{"formula": "Co₄Ga₃", "sg": "I4/mmm, No. 139", "xc": "r2SCAN meta-GGA", "remark": "the magnetic order is undecided", "net moment [μB/atom]": 0.00}
{"formula": "ordered Cs₀.₅Rb₀.₅Sc₃In₃NO₂F₂₀", "sg": "P1̄, No. 2", "xc": "r2SCAN meta-GGA", "shear modulus [GPa]": 17, "Young's modulus [GPa]": 41}
{"formula": "NaHgSb", "sg": "F-43m", "xc": "r2SCAN+rVV10", "density [g/cm³]": 7.24, "energy above competing phases [meV/atom]": 24, "cohesive energy [eV/atom]": 1.87, "states at Fermi level [per eV per atom]": 0.05}
{"formula": "Mo₂Re₂H₃(1 0 0) slab", "sg": "Pbam, No. 55", "xc": "r2SCAN meta-GGA", "surface energy [J/m2]": 2.38}
{"formula": "CsRbKAuPb₃Sn(0 0 1) slab", "sg": "Pmn2₁, No. 31", "xc": "r2SCAN+rVV10", "surface energy [J/m2]": 0.29}
{"formula": "MnCoIrSi", "sg": "P4/nmm, No. 129", "xc": "r2SCAN meta-GGA", "density [g/cm³]": 11.38, "energy above competing phases [meV/atom]": -12, "cohesive energy [eV/atom]": 5.50, "states at Fermi level [per eV per atom]": 0.17}
{"formula": "LiF", "sg": "P63/mmc", "xc": "HSE06 hybrid DFT", "calculated band gap [eV]": 11.53, "experiment": "LiF (Fm-3m): band gap 14.2 eV (bulk)"}
{"formula": "monoclinic dinitrogen tetroxide", "xc": "rev-vdW-DF2", "net moment [μB/atom]": 0.00}
{"formula": "LaMn₃AlN₄", "sg": "P1̄, No. 2", "xc": "r2SCAN meta-GGA", "energy of formation [eV/atom]": -0.99}
{"formula": "MnSi₂B₂O₈", "sg": "P1̄, No. 2", "xc": "r2SCAN+U", "remark": "the magnetic order is undecided", "net moment [μB/atom]": 0.38}
{"formula": "antiperovskite Sr₃PbO", "xc": "r2SCAN+rVV10", "volume [Å³/atom]": 27.2, "experiment": "volume 27.32 Å³/atom (diffraction)"}
{"formula": "BeAl2SiN4", "sg": "I-4", "xc": "r2SCAN meta-GGA", "net moment [μB/atom]": 0.00}
{"formula": "NiIr(022̄1) slab", "sg": "R3̄m, No. 166", "xc": "r2SCAN meta-GGA", "work function [eV]": 5.02}
{"formula": "BaPd4Sn12", "sg": "Im-3", "case": "(310) surface", "xc": "r2SCAN meta-GGA", "surface energy [J/m2]": 0.74}
{"formula": "RuCuZn₂(2 1 0) slab", "sg": "Fm3̄m, No. 225", "xc": "r2SCAN meta-GGA", "surface energy [J/m2]": 1.92}
{"formula": "BC₃N", "sg": "P3m1, No. 156", "xc": "r2SCAN meta-GGA", "density [g/cm³]": 2.51, "cohesive energy [eV/atom]": 7.24, "states at Fermi level [per eV per atom]": 0.04}